DFT results

According to PET-OMat-S (machine-learned potential), Si$_{2}$N$_{2}$O (Cmc2$_{1}$, No. 36) (-1% biaxial strain in the (001) plane) has a cell volume per atom of 12 Å³ per atom. In the lab, unstrained Si2N2O (Cmc21) shows a volume of 11.70 Å³/atom (diffraction).
At the r2SCAN+D3(BJ) level, CaSrO$_{2}$ (P-6m2, No. 187) shows a cell volume per atom of 15 Å³ per atom.
According to PBE+D3(BJ), B$_{2}$NP (P-6m2, No. 187) has a cell volume per atom of 13 Å³ per atom.
According to RPBE, Zn$_{2}$SSe (P-4m2, No. 115) has a cell volume per atom of 22 Å³ per atom.
According to AM05, B2 CoAl (Pm-3m) has a cell volume per atom of 11 Å³ per atom.
At the rigid-ion Morse (force field) level, SnSiO$_{4}$ (Pmn2$_{1}$, No. 31) (-1% biaxial strain in the (001) plane) shows a cell volume per atom of 10 Å³ per atom.
At the vdW-DF-cx level, Nb$_{2}$S$_{5}$ (I4/mmm, No. 139) shows a cell volume per atom of 34 Å³ per atom.
At the MACE-MPA-0 (machine-learned potential) level, Sc$_{2}$YLaO$_{6}$ (P-3m1, No. 164) (+1% biaxial strain in the (10-10) plane) shows a cell volume per atom of 15 Å³ per atom.
According to DFT (PBE), TaW2Mo3C6 (P3m1) has a cell volume per atom of 11 Å³ per atom.
At the DFT (PBEsol) level, GaAlP2 (R3m) shows a cell volume per atom of 20 Å³ per atom.
At the MACE-MPA-0 (machine-learned potential) level, AlGaSc$_{2}$O$_{6}$ (Cm, No. 8) (-2% uniaxial strain along [010]) shows a cell volume per atom of 11 Å³ per atom.
At the DFT (PBEsol) level, MoW$_{2}$TaN$_{4}$ (P3m1, No. 156) (+1.2% biaxial strain in the (0001) plane) shows a cell volume per atom of 12 Å³ per atom.
At the SevenNet-l3i5 (machine-learned potential) level, GaCuSiO4 (Cc, monoclinic) (-1% biaxial strain in the (001) plane) (remark: doubtful: it relaxed to a cell whose proportions differ from the given one's by over 8%) shows a cell volume per atom of 12 Å³ per atom.
At the DFT (PBE) level, Ni$_{2}$TiCoGe$_{4}$ (Pm, No. 6) (+2% biaxial strain in the (100) plane) shows a cell volume per atom of 15 Å³ per atom.
At the PET-MAD-S 1.6 (machine-learned potential) level, zinc-blende GaN (F-43m, No. 216) (+3% uniaxial strain along [111]) shows a cell volume per atom of 12 Å³ per atom. Experiment gives unstrained GaN (P63mc) a volume of 11.52 Å³/atom (diffraction).
According to DFT (PBEsol), Ga$_{2}$NAs (Pmn2$_{1}$, No. 31) has a cell volume per atom of 16 Å³ per atom.
At the DFT (r2SCAN) level, wurtzite AlAs (P63mc) shows a cell volume per atom of 23 Å³ per atom. When AlAs (F-43m) is measured, the volume is 22.67 Å³/atom (diffraction).
At the DFT (LDA) level, Co$_{3}$Mo$_{3}$Ge$_{2}$Si (P-6, No. 174) shows a cell volume per atom of 13 Å³ per atom.
According to PET-OMat-S (machine-learned potential), SnHgAu$_{2}$ (P-6m2, No. 187) (at 0.5 GPa) has a cell volume per atom of 24 Å³ per atom.
According to DFT (PBE), SnBaO$_{2}$ (R3m, No. 160) has a cell volume per atom of 22 Å³ per atom.
According to MACE-MPA-0 (machine-learned potential), PbCu2O2 (I41/amd) has a cell volume per atom of 15 Å³ per atom. Measurements on PbCu2O2 (C2/c) find a volume of 15.08 Å³/atom (diffraction).
At the SevenNet-0 (machine-learned potential) level, Ni$_{9}$PtFeMn (P4mm, No. 99) (-1% biaxial strain in the (110) plane) shows a cell volume per atom of 11 Å³ per atom.
According to MACE-MPA-0 (machine-learned potential), Ni$_{3}$ZrGeSi$_{3}$ (Pm, No. 6) has a cell volume per atom of 14 Å³ per atom.
At the PET-OMAD-S (machine-learned potential) level, Zn$_{3}$S$_{2}$Se (I-4m2, No. 119) (-1.5% biaxial strain in the (001) plane) shows a cell volume per atom of 20 Å³ per atom.
At the SevenNet-l3i5 (machine-learned potential) level, InScN$_{2}$ (P3m1, No. 156) shows a cell volume per atom of 15 Å³ per atom.
At the DFT (PBEsol) level, Au$_{8}$Ca$_{3}$ (Im-3m, No. 229) (at 4.5 GPa) shows a cell volume per atom of 21 Å³ per atom.
According to DFT (PBE), Ni$_{8}$Ge$_{5}$Si$_{3}$ (Pm, No. 6) has a cell volume per atom of 13 Å³ per atom.
At the PBE+D3(BJ) level, trigonal In$_{2}$S$_{3}$ (P-3m1, No. 164) (+2% biaxial strain in the (0001) plane) shows a cell volume per atom of 23 Å³ per atom. As measured, unstrained In2S3 (R-3c) has a volume of 21.83 Å³/atom (diffraction).
At the MACE-MPA-0 (machine-learned potential) level, NbTaN$_{2}$ (P-6m2, No. 187) (+1.2% uniaxial strain along [1-100]) shows a cell volume per atom of 11 Å³ per atom.
According to DFT (PBE), FeMgO$_{3}$ (R-3, No. 148) (-2% biaxial strain in the (0001) plane) has a cell volume per atom of 9 Å³ per atom.
According to DFT (PBE), CoRuZrSi$_{2}$ (I-4m2, No. 119) has a cell volume per atom of 15 Å³ per atom.
At the PBEsol+D3(BJ) level, Na2LiF3 (P-3m1) (+1% biaxial strain in the (0001) plane) shows a cell volume per atom of 11 Å³ per atom.